Calculated properties

Ni2In-type MnPtGa; PBE0; lattice constant a: 4.366 Å; lattice constant c: 5.632 Å [measured: a = 4.328, c = 5.576 Å (diffraction)]
α-VIr in Cmmm; B3LYP; lattice constant a: 5.787 Å; lattice constant b: 6.801 Å; lattice constant c: 2.859 Å [measured: a = 5.791, b = 6.756, c = 2.796 Å (diffraction, on the paper's own axes)]
K2FeGe3Se8 in P2_1, #4; PBE+D3 (remark: D3 may have made this false); lattice constant a: 7.380 Å; lattice constant b: 12.042 Å; lattice constant c: 17.482 Å; cell angle β: 96.10 degrees
kagome metal CsTi3Bi5; LDA; lattice constant a: 5.676 Å; lattice constant c: 9.193 Å
hcp Co in P63/mmc; B3LYP; lattice constant a: 2.515 Å; lattice constant c: 4.046 Å [measured: a = 2.51, c = 4.09 Å (hcp, 298 K)]
pyrochlore Cd2Re2O7; MS2; lattice constant a: 10.221 Å [measured: a = 10.226 Å (Ca2Nb2O7 type, 298 K)]
Cs2AgSbCl6 double perovskite in Fm-3m; vdW-DF2; lattice constant a: 11.007 Å [measured: a = 10.713 Å (powder X-ray diffraction)]
TlInP2Se6 in P-1, #2; r²SCANh; lattice constant a: 6.516 Å; lattice constant b: 7.843 Å; lattice constant c: 12.260 Å; cell angle α: 101.67 degrees; cell angle β: 93.59 degrees; cell angle γ: 111.60 degrees
face-centered cubic Au; vdW-DF-cx; lattice constant a: 4.094 Å [measured: a = 4.078 Å (fcc, 298 K)]
HgCdSBr in Cmmm, #65; revPBE+D3; lattice constant a: 9.373 Å; lattice constant b: 16.335 Å; lattice constant c: 5.519 Å
AlB2-type MnB2 in P6/mmm; HSE; lattice constant a: 3.030 Å; lattice constant c: 3.126 Å [measured: a = 3.009, c = 3.037 Å (hexagonal)]
In2Te3 in Imm2, #44; vdW-DF-cx; lattice constant a: 4.362 Å; lattice constant b: 13.089 Å; lattice constant c: 6.166 Å
diopside (CaMgSi2O6) in C2/c; vdW-DF2; lattice constant a: 9.944 Å; lattice constant b: 9.056 Å; lattice constant c: 5.360 Å; cell angle β: 105.93 degrees [measured: a = 9.747, b = 8.932, c = 5.249 Å (powder XRD, on the paper's own axes)]
normal spinel MgAl2O4; HSEsol; lattice constant a: 8.034 Å [measured: a = 8.083 Å (face-centred cubic)]
ZnAs2 in P2_1/c, #14; HSE06+D3; lattice constant a: 9.188 Å; lattice constant b: 7.604 Å; lattice constant c: 7.928 Å; cell angle β: 102.45 degrees [measured: a = 9.287, b = 7.691, c = 8.01 Å (X-ray diffraction, on the paper's own axes)]
Y2Fe14B in P42/mnm; r²SCAN0; lattice constant a: 8.866 Å; lattice constant c: 12.240 Å [measured: a = 8.75, c = 12.04 Å (tetragonal, X-ray diffraction)]
CdSiP2 chalcopyrite; rev-vdW-DF2; lattice constant a: 5.692 Å; lattice constant c: 10.541 Å [measured: a = 5.68, c = 10.44 Å]
quartz-type GaAsO4; rev-vdW-DF2; lattice constant a: 4.990 Å; lattice constant c: 11.518 Å [measured: a = 4.993, c = 11.366 Å (293 K, diffraction)]
alpha-FeP4; r²SCAN; lattice constant a: 4.615 Å; lattice constant b: 13.641 Å; lattice constant c: 6.997 Å; cell angle β: 101.57 degrees
1T-ZrS2 in P-3m1; vdW-DF3-opt2; lattice constant a: 3.650 Å; lattice constant c: 5.781 Å [measured: a = 3.663, c = 5.821 Å (trigonal layered 1T, literature experiment)]
NaInTe2 in I4/mcm, #140; r²SCAN; lattice constant a: 8.386 Å [measured: a = 8.33 Å]
CrSb2 in Pnnm; BLYP; lattice constant a: 6.121 Å; lattice constant b: 7.064 Å; lattice constant c: 3.462 Å [measured: a = 6.028, b = 6.874, c = 3.272 Å (powder, on the paper's own axes)]
InPS4 in I-4, #82; vdW-DF2; lattice constant a: 5.827 Å; lattice constant c: 9.495 Å [measured: a = 5.6, c = 9.02 Å (structure determination)]
wurtzite CdS in P6_3mc, #186; GGA-PBE; lattice constant a: 4.198 Å [measured: a = 4.16, c = 6.76 Å (wurtzite, 300 K)]